orthorhombic gadolinium scandium oxide (GdScO3) in Pnma, +3% uniaxial strain along [100], other dimensions held
functional: B1WC
calculated energy gap: 5.59 eV

orthorhombic Zr3MoPd2Si3 in Amm2
functional: HSEsol
calculated energy gap: 0.00 eV

PdCu2 in C2/m, +2.4% uniaxial strain along [100]
functional: HSE06
density of states within about 0.2 eV of the Fermi energy: 0.225 states/eV per atom
energy difference ΔE with respect to the unstrained lattice: 2.056 meV/atom
uniaxial stress (tension positive): 2.056 GPa

CaMgSe2 in Cmcm
functional: HSE06
V/N: 25.6 Å³/atom

trigonal CaMg5P4 in P-3m1, +2.4% biaxial strain in the (0001) plane
functional: PBEsol
min. optical phonon freq. at Γ (imag. as negative): 87.97 1/cm
average high-frequency dielectric constant: 8.892
polarization-averaged long-wavelength refractive index: 2.982
signed birefringence (nε − nω): 0.086

tetragonal BaCuGa3 in I4mm
functional: optPBE-vdW
V/N: 22.3 Å³/atom

orthorhombic LaHfNO2 in I2_12_12_1
functional: PBEsol
static relative permittivity: 44.4
observed: LaHfNO2 (Pnma): static permittivity 30

LiCdPTe4 in I-4
functional: HSE12
remark: without LO-TO splitting
ω_max(Γ): 382 1/cm

cubic Ca4Po3Te in Pm-3m, +3.6% biaxial strain in the (001) plane
functional: r2SCAN+D3(BJ)-ATM
static relative permittivity: 14.4

AgNiIn3 in P3m1
functional: PET-OMat-S (machine-learned potential)
min. optical phonon freq. at Γ (imag. as negative): 67.93 1/cm

orthorhombic HfFe5 in Cmmm
functional: HSEsol
calculated energy gap: 0.00 eV

tetragonal tungsten hemiboride (W2B) in I4/mcm, -1.5% biaxial strain in the (110) plane
functional: optB88-vdW
density of states within about 0.2 eV of the Fermi energy: 0.571 states/eV per atom

Mg6Ga2N in Fm-3m
functional: WC
remark: without LO-TO splitting
ω_max(Γ): 477 1/cm

cubic TaNbMoNi in F-43m
functional: MACE-MPA-0 (machine-learned potential)
V/N: 15.7 Å³/atom

rhombohedral CrPb3SeTe3 in R3m
functional: PBEsol
net magnetic moment μ: 0.50 μ_B/atom

trigonal Ca2Al2Se5 in P-3m1
functional: optB88-vdW
E_form: -1.44 eV per atom

tetragonal Fe3Ir4Ga in P4/mmm
functional: r2SCAN
V/N: 13.6 Å³/atom

PdAl2F6 in Fm-3m
functional: WC
calculated energy gap: 0.36 eV

orthorhombic ordered Ge0.5Si2.5C in Amm2
functional: HSE06
density of states within about 0.2 eV of the Fermi energy: 0.040 states/eV per atom

rhombohedral Sr2CuO2I in R-3m
functional: r2SCAN
V/N: 24.1 Å³/atom

Ni5CuAl4 in P4/mmm
functional: LDA
remark: doubtful: it includes the strain energy of another functional's geometry
E_form: -0.55 eV per atom

trigonal ordered Sn0.5Ge1.5C in P3m1, +1.6% biaxial strain in the (0001) plane, other dimensions held
functional: r2SCAN
remark: without LO-TO splitting
ω_max(Γ): 647 1/cm

orthorhombic WTiMo2C4 in Pmm2
functional: LDA
density of states within about 0.2 eV of the Fermi energy: 0.550 states/eV per atom

trigonal GeSi5 in P3m1, -2.25% biaxial strain in the (0001) plane
functional: HSE06
calculated energy gap: 0.89 eV

tetragonal Mn2CuGe in P4/mmm
functional: HSE06
remark: doubtful: it relaxed to a cell whose proportions differ from the given one's by over 8%
V/N: 15.3 Å³/atom

tetragonal AgCuIn2Te4 in I-4
functional: PET-MAD-S 1.6 (machine-learned potential)
V/N: 32.1 Å³/atom

rhombohedral ordered Cd0.25Hg0.25Zn0.5S in R3m
functional: r2SCAN
V/N: 22.5 Å³/atom

Ag2Cu5 in I4/mmm
functional: r2SCAN
min. optical phonon freq. at Γ (imag. as negative): 70.43 1/cm

rhombohedral Ge4C in R3m, +2% biaxial strain in the (0001) plane
functional: PET-OMat-S (machine-learned potential)
energy difference ΔE with respect to the unstrained lattice: 7.006 meV/atom
average in-plane stress (tensile positive): 2.871 GPa

rhombohedral Sc2In2Al3N7 in R3m
functional: r2SCAN
min. optical phonon freq. at Γ (imag. as negative): 74.68 1/cm
average κL at room temperature: 8.255 W/m-K
in-plane (⊥ c) lattice thermal conductivity at room temperature: 9.106 W/m-K
average κL at room temperature (isotopically pure): 8.260 W/m-K

Ru3PtAl4 in Pmmm, on the lattice of Ru3NiAl4
functional: r2SCAN
density of states within about 0.2 eV of the Fermi energy: 0.471 states/eV per atom

Mg4Rh2SnGe in P-6m2
functional: PET-MAD-S 1.6 (machine-learned potential)
V/N: 18.3 Å³/atom